Simulation summary

MgNi2In (#194) by OFR2 → V/N 14.8 Å³ per atom
WO2 (#14) by r2SCAN meta-GGA → V/N 9.9 Å³ per atom; vs expt.: volume 11.09 Å³/atom (diffraction)
IrAl6Si2 (P-62m) by MACE-MPA-0 (machine-learned potential) → V/N 16.1 Å³ per atom
ordered Ga0.8Al0.2N (#119) by r²SCAN+D3(BJ)-ATM+SOC → V/N 11.1 Å³ per atom